Calculated properties

* intermetallic ScPtGa [No. 187]: PET-MAD-S 1.6 (machine-learned potential) polycrystalline shear modulus in the Voigt-Reuss-Hill approximation 47.69 GPa, Hill-averaged Young's modulus 126.1 GPa, elastic constant C11 239.1 GPa, elastic constant C12 137.5 GPa, elastic constant C13 72.09 GPa, elastic constant C33 123.3 GPa
* Mg2ZnCdSe4 [I-4]: vdW-DF-C09 elastic constant C13 43.35 GPa, elastic constant C33 62.06 GPa, elastic constant C44 21.91 GPa, Poisson's ratio from the Hill-averaged bulk and shear moduli 0.359, longitudinal wave velocity of the polycrystalline aggregate 4.034 km/s, aggregate shear-wave velocity V_S 1.892 km/s
* intermetallic LaAuCuGa [No. 160]: r2SCAN meta-GGA cell volume per atom 21.1 A^3/atom
* rhombohedral BiAlO3 [No. 161]: DFT-LDA ΔE_f -2.29 eV/atom
* intermetallic ScIr2In [No. 225]: AM05+SOC cell volume per atom 16.2 A^3/atom
* In5Ga2P5As2 [No. 160], P = 3 GPa: HSE06 hybrid DFT cell volume per atom 24.0 A^3/atom
* Y2Hf2GeSi [P4mm], on the lattice of Y2Ti2GeSi: r2SCAN meta-GGA (remark: doubtful) unscreened plasma energy in the basal plane 3.515 eV
* Mg5ZnTeS2Se3 [P1]: HSE06 hybrid DFT calculated band gap 3.21 eV
* lutetium oxide LuO [No. 194]: r2SCAN meta-GGA cell volume per atom 13.0 A^3/atom
* ScInS2 [R3m]: PET-OMAD-S (machine-learned potential) polycrystalline shear modulus in the Voigt-Reuss-Hill approximation 27.35 GPa, Hill-averaged Young's modulus 69.48 GPa, elastic constant C11 86.55 GPa, elastic constant C12 27.46 GPa, elastic constant C13 29.00 GPa, elastic constant C33 113.0 GPa
* D023 Pd3In, +2% equibiaxial strain in (100), other strain components zero: HSE06 hybrid DFT (remark: without LO-TO splitting) top zone-centre optical mode 180 1/cm
* strontium oxide SrO [No. 216], constrained to the BaO lattice: DFT (PBEsol) ⟨ε_∞⟩ 3.378, mean long-wavelength refractive index 1.838, double refraction (n_e − n_o) 0.000 [measured: unstrained SrO (Fm-3m): electronic permittivity = 3.31 (square of refractive index, labelled sodium D line), refractive index = 1.87 (average index)]
* hexagonal CdTe: bond-order (force field) (remark: without LO-TO splitting) top zone-centre optical mode 185 1/cm [measured: CdTe (F-43m): highest zone-centre phonon = 141 cm⁻¹ (Raman scattering)]
* zinc platinum antimonide ZnPtSb [No. 216]: DFT-LDA ΔE_f -0.32 eV/atom
* intermetallic Cu2Co [No. 164]: HSE06 hybrid DFT average DOS within approximately ±0.2 eV of the Fermi level 0.344 states/eV per atom, spin polarization near the Fermi level -21.95 %, largest local spin magnetic moment μ_spin 2.059 μ_B
* BaCaLaNbO6 [I-4]: r2SCAN meta-GGA ω_max(Γ) of the simulation cell 770.6 1/cm